At the HSE06 level, trigonal Ti$_{3}$AlC$_{2}$N$_{2}$ (No. 156) shows a near-Fermi-level density of states (DOS, window half-width ≈ 0.2 eV) of 0.247 states/eV per atom.

According to HSE06, rhombohedral Ru$_{2}$CoAl$_{4}$ (No. 166) has a lowest optical phonon frequency at Γ (imaginary shown as negative) of 115.6 1/cm.

At the r²SCAN+rVV10 level, cubic LuNi$_{4}$Ge (No. 216) (keeping the LuNi$_{4}$Sn lattice) shows a near-Fermi-level density of states (DOS, window half-width ≈ 0.2 eV) of 0.832 states/eV per atom.

At the PET-OMat-S (machine-learned potential) level, HfThCl8 (I-4m2) (+1.5% biaxial strain in the (110) plane, other dimensions held) shows a strain energy of 2.526 meV per atom and an avg. in-plane stress (+ = tension) of 0.995 GPa.

At the r2SCAN level, monoclinic SrH$_{2}$CaO$_{2}$BrCl (No. 8) shows a lowest optical phonon frequency at Γ (imaginary shown as negative) of 71.64 1/cm, an ε$_{∞}$ (isotropic average) of 2.773 and a static refractive index n(0) averaged over directions of 1.665.

At the PBEsol level, tetragonal PtPdNi$_{2}$Si$_{2}$ (No. 99) ([001] axis strained uniaxially by -0.8%) shows a cell volume per atom of 12.4 Å³/atom.

According to r2SCAN, monoclinic SnGe$_{4}$Se$_{6}$ (No. 12) has a ρ of 5.408 g/cm^3, a ⟨d$_{NN}$⟩ of 2.629 angstrom, a lattice parameter along the a axis of 6.907 angstrom, a unit-cell edge length b of 11.91 angstrom, a c of 6.925 angstrom and a lattice parameter β (conventional cell) of 107.9 degrees.

According to EAM (force field), tetragonal TaPt (No. 129) (remark: doubtful: it relaxed to a cell whose proportions differ from the given one's by over 8%) has a cell volume per atom of 17.2 Å³/atom.

At the r2SCAN level, hexagonal Fr$_{3}$OI (No. 194) shows a ΔE$_{f}$ of -1.43 eV per atom.

According to N12, cubic PtAgZn$_{2}$ (No. 225) has an elastic modulus C$_{44}$ of 76.15 GPa and a Poisson's ratio (Hill) of 0.407.

At the r2SCAN level, orthorhombic ordered Cd$_{0.5}$Hg$_{0.5}$S (No. 31) (remark: without LO-TO splitting) shows a maximum zone-center phonon frequency (no LO-TO splitting) of 284 1/cm.

According to PBEsol, tetragonal Ti$_{4}$RuPd (No. 123) has a Voigt–Reuss–Hill shear modulus of 81.48 GPa, an E$_{VRH}$ of 210.3 GPa, an elastic modulus C$_{11}$ of 291.5 GPa, an elastic modulus C$_{12}$ of 104.7 GPa, an elastic modulus C$_{13}$ of 123.8 GPa and an elastic modulus C$_{33}$ of 224.3 GPa.

At the BEEF-vdW level, FrNiH (Cmcm) shows a near-Fermi-level density of states (DOS, window half-width ≈ 0.2 eV) of 0.525 states/eV per atom, a Voigt–Reuss–Hill shear modulus of 6.08 GPa, an E$_{VRH}$ of 16.06 GPa, a Poisson's ratio (Hill) of 0.321, a longitudinal wave velocity of the polycrystalline aggregate of 1.970 km s⁻¹ and a S-wave velocity of the polycrystalline material of 1.012 km s⁻¹.

At the PBEsol level, CaMnSi2O6 (R-3) (-3% uniaxial strain along [11-20]) shows a cell volume per atom of 12.4 Å³/atom. Experimentally, unstrained CaMnSi2O6 (C2/c) has a volume of 11.48 Å³/atom (diffraction).

At the r²SCAN+SOC level, cubic CoMg (No. 221) shows a net magnetization of 0.57 Bohr magnetons per atom.

According to HSE06, tetragonal Zr$_{2}$Al (No. 140) (keeping the Zr$_{2}$Si lattice) has a lowest optical phonon frequency at Γ (imaginary shown as negative) of 115.0 1/cm.

At the r²SCAN+rVV10 level, orthorhombic Ca$_{3}$SnF$_{2}$ (No. 63) shows a calculated smallest direct gap of 1.260 eV.

At the HSE06+BSE level, tetragonal ordered Al$_{0.5}$Ga$_{0.5}$N (No. 123) (3/3 superlattice) shows a n at 589 nm including e–h interaction of 2.434.

According to r2SCAN, tetragonal PdNi$_{2}$Al (No. 123) (external pressure of 5 GPa) (remark: without LO-TO splitting) has a maximum zone-center phonon frequency (no LO-TO splitting) of 324 1/cm.

At the r²SCAN+D3(BJ) level, monoclinic Sr$_{2}$H$_{4}$SeS$_{3}$ (No. 8) (-3% strain along [001], no Poisson relaxation) shows a calculated energy band gap of 3.54 eV.

At the PBEsol level, monoclinic Ca$_{2}$Tl$_{3}$Al (No. 8) shows a ΔE$_{f}$ of -0.30 eV per atom.

According to PBEsol, trigonal HfTi$_{3}$Ga$_{2}$N$_{2}$ (No. 156) (keeping the HfV$_{3}$Ga$_{2}$N$_{2}$ lattice) has a phonon-limited in-plane resistivity ρ$_{ab}$ at 300 K of 15.53 μΩ·cm, an e-ph resistivity at 300 K (I ∥ c) of 34.03 μΩ·cm, an electron-phonon interaction constant lambda of 0.232 and a conduction-electron mean free path at 300 K of 10.25 nm.

According to LDA, orthorhombic TiCuGaAl (No. 47) has a cell volume per atom of 13.7 Å³/atom.

According to PBEsol, rhombohedral BeMg$_{2}$Zn$_{2}$Te$_{5}$ (No. 160) ([1-100] axis strained uniaxially by -2.4%) has a lowest optical phonon frequency at Γ (imaginary shown as negative) of 22.92 1/cm, an ε$_{∞}$ (isotropic average) of 7.302 and a static refractive index n(0) averaged over directions of 2.702.

According to HSE06, tetragonal TiMoNi (No. 107) (remark: doubtful: it includes the strain energy of another functional's geometry) has a ΔE$_{f}$ of -0.04 eV per atom.

According to PBEsol, hexagonal V$_{5}$MoN$_{6}$ (No. 189) has an elastic modulus C$_{33}$ of 935.6 GPa, an elastic modulus C$_{44}$ of 278.4 GPa, a Poisson's ratio (Hill) of 0.188, a longitudinal wave velocity of the polycrystalline aggregate of 10.36 km s⁻¹, a S-wave velocity of the polycrystalline material of 6.420 km s⁻¹ and a Debye temperature derived from elastic moduli of 1029 K.

According to r2SCAN, monoclinic Sr$_{6}$S$_{5}$Te (No. 12) (keeping the Ba$_{6}$S$_{5}$Te lattice) has a calculated smallest direct gap of 3.069 eV.

At the PET-OMAD-S (machine-learned potential) level, cubic CaCd$_{2}$La (No. 225) shows a longitudinal wave velocity of the polycrystalline aggregate of 3.338 km s⁻¹, a S-wave velocity of the polycrystalline material of 1.748 km s⁻¹ and a Debye temperature derived from elastic moduli of 191.2 K.

At the r2SCAN level, rhombohedral Ga$_{5}$PAs$_{3}$Sb (No. 160) (remark: without LO-TO splitting) shows a maximum zone-center phonon frequency (no LO-TO splitting) of 359 1/cm.

At the SevenNet-l3i5 (machine-learned potential) level, Sr2ScSbO6 (C2/m) shows a ΔE$_{f}$ of -2.70 eV per atom.

According to r2SCAN, LiCdPO4 (I-4) (remark: without LO-TO splitting) has a maximum zone-center phonon frequency (no LO-TO splitting) of 1019 1/cm.

According to rVV10, monoclinic NbMnTe$_{4}$ (No. 10) (keeping the IrMnTe$_{4}$ lattice) has a near-Fermi-level density of states (DOS, window half-width ≈ 0.2 eV) of 0.578 states/eV per atom, a spin polarization near E$_{F}$ of 23.26 % and a highest spin magnetic moment among all atomic sites of 3.385 μ_B.